First-principles data

GFN1-xTB (tight binding) predicts that 27R-SiC (R3m) has a calculated minimum vertical band gap of 3.066 eV. Experiment gives SiC (3C, F-43m) a smallest direct gap of 6.0 eV (298 K).

rSCAN gives cubic LaAlO3 (Pm-3m) (-2.4% biaxial strain in the (111) plane) an average electron effective mass of 0.53 m_0.

GW (G₀W₀@LDA) predicts that ZnO (F-43m) (-1.5% uniaxial strain along [111]) has a calculated minimum vertical band gap of 2.150 eV. Measurements on unstrained ZnO (zinc blende, F-43m) find a band gap of 3.27 eV.

GGA-PBEsol gives CdHfSi2O7 (C2) (-2.4% biaxial strain in the (100) plane, other dimensions held) a mean nearest-neighbor separation of 1.705 Å, a d_min(Cd–first shell) of 2.166 Å and a longest Cd–neighbour distance in the first coordination sphere of 2.223 Å.

GGA-PBEsol gives ordered Cd0.5Zn0.5GeO3 (R3) (remark: doubtful) a harmonic mean of the directional hole effective masses of 2.393 m_0.

rigid-ion Morse (force field) predicts that ordered Sn0.5Si0.5O2 (P21) (+3.6% shear strain between [100] and [010]) (remark: doubtful: it relaxed to a cell whose proportions differ from the given one's by over 8%) has an energy difference ΔE with respect to the unstrained lattice of 1.708 meV per atom and a tangential stress of 1.041 GPa.

GGA-PBE gives SiGe (Cc) a volume of 22.1 Å³/atom.

GFN1-xTB (tight binding) gives SnSi5 (P3m1) (-1% biaxial strain in the (0001) plane) a volume of 23.1 Å³/atom.

GGA-PBE gives Cu2Te (C2/c) a ΔE (vs. Fm-3m phase) of 9.47 meV per atom.

SevenNet-l3i5 (machine-learned potential) predicts that Y4PSe3 (Pm-3m) (on the lattice of Y4PTe3) has a Hill shear modulus of 22.81 GPa, a Young's modulus (Voigt–Reuss–Hill average) of 55.41 GPa, a single-crystal elastic constant C11 of 88.40 GPa, a single-crystal elastic constant C12 of 4.36 GPa and a single-crystal elastic constant C44 of 14.77 GPa.

GGA-PBEsol predicts that Pd6Ge2Si (P-6) (+1.5% shear strain between [0001] and [11-20]) has a N(E) within ~0.2 eV of EF of 0.222 states/eV per atom.

GGA-PBEsol gives Ni4ZnO5 (Immm) (-1.5% biaxial strain in the (001) plane) a volume of 8.9 Å³/atom.

SevenNet-l3i5 (machine-learned potential) gives a sheet of VMoO5 (+2% uniaxial strain in its plane, at right angles to a shortest lattice vector, other dimensions held) an energy difference ΔE with respect to the unstrained lattice of 1.275 meV per atom and a σ2D (uniaxial, tensile positive) of 0.709 N/m.

GGA-PBE gives γ-Ge3N4 (Fd-3m) a formation energy of 0.07 eV/atom. Experiment gives Ge3N4 (phase not stated) a formation enthalpy of -15.1 kcal/mol (298 K).

HSE06 gives cubic LaCoO3 (Pm-3m) (remark: doubtful) a magnetic moment of 0.00 μB per atom. Experimentally, LaCoO3 (phase not stated) has a saturation moment per atom of 0.12 μB (10 K, tensile-strained epitaxial film on LSAT(110), magnetization curve).

SevenNet-l3i5 (machine-learned potential) gives CO2 (P6422) a volume of 8.4 Å³/atom. Experimentally, CO2 (Pa-3) has a volume of 14.82 Å³/atom (150 K, diffraction).